{"formula": "wurtzite boron nitride", "case": "(0001) plane strained biaxially by +2.4%", "experiment": "unstrained BN (hexagonal, P63/mmc): highest zone-centre phonon = 1370 cm⁻¹ (Lorentz oscillator parameters from literature infrared data)", "xc": "revPBE+D3", "remark": "without LO-TO splitting", "top zone-centre optical mode [cm⁻¹]": 1095}
{"formula": "chalcopyrite beryllium silicon nitride", "case": "ε_[001] = +2.4%, uniaxial", "experiment": "unstrained BeSiN2 (wurtzite, P63mc): density = 3.12 g/cm³ (pycnometric)", "xc": "DFT-PBE", "lattice parameter a [angstrom]": 4.046, "c lattice constant [angstrom]": 8.363, "calculated density [g cm⁻³]": 3.158, "mean nearest-neighbour distance [angstrom]": 1.766, "shortest center-to-vertex distance in the Be coordination polyhedron [angstrom]": 1.783, "maximum first-shell bond length around beryllium [angstrom]": 1.783}
{"formula": "Ba3F2In2O5", "sg": "#139", "xc": "DFT-PBEsol", "calculated lowest direct band-gap energy E_dir [eV]": 2.721}
{"formula": "C4NbTa2Ti", "sg": "#65", "case": "sheared by +2.25% between the [100] and [001] axes", "xc": "DFT-r2SCAN", "mean nearest-neighbour distance [angstrom]": 2.190, "shortest center-to-vertex distance in the Ta coordination polyhedron [angstrom]": 2.196, "maximum first-shell bond length around tantalum [angstrom]": 2.246}
{"formula": "AlGaInSb3", "sg": "#156", "xc": "PET-OMat-S (machine-learned potential)", "formation energy per atom [eV/atom]": -0.12}
{"formula": "AsSbSeTe2", "case": "2D sheet, biaxial strain ε∥ = +6%", "xc": "DFT-PBE", "remark": "without LO-TO splitting", "top zone-centre optical mode [cm⁻¹]": 173}
{"formula": "CNNbW", "sg": "#25", "xc": "DFT-PBEsol", "mean atomic volume [Å^3/atom]": 10.5}
{"formula": "Ge3N8Si3", "sg": "#6", "case": "(001) plane strained biaxially by +1.2%", "xc": "DFT-PBE", "conduction-band effective mass [mₑ]": 0.36}
{"formula": "MoNbS8Ti2", "sg": "#187", "case": "[11-20] axis strained by +1.6%, remaining dimensions unchanged", "xc": "GFN1-xTB (tight binding)", "density of states within about 0.4 eV of the Fermi energy [states/eV per atom]": 0.635, "strain-induced change in total energy [meV atom⁻¹]": 1.828, "σ (uniaxial, tension positive) [GPa]": 1.942}
{"formula": "WRu2Co3", "sg": "P3m1", "xc": "MACE-MPA-0 (machine-learned potential)", "C44 [GPa]": 82.99}
{"formula": "arsenic (As)", "sg": "#64", "case": "at 0.5 GPa", "xc": "DFT (LDA)", "lowest ω_opt(Γ) (< 0 if imaginary) [cm⁻¹]": 16.52}
{"formula": "AgNi", "sg": "#221", "xc": "DFT-PBEsol", "Fermi-surface average of vF [10⁵ m/s]": 2.339, "largest local spin magnetic moment μ_spin [Bohr magnetons]": 0.193, "relative energy E_rel (reference: P4/mmm structure) [meV atom⁻¹]": 22.93}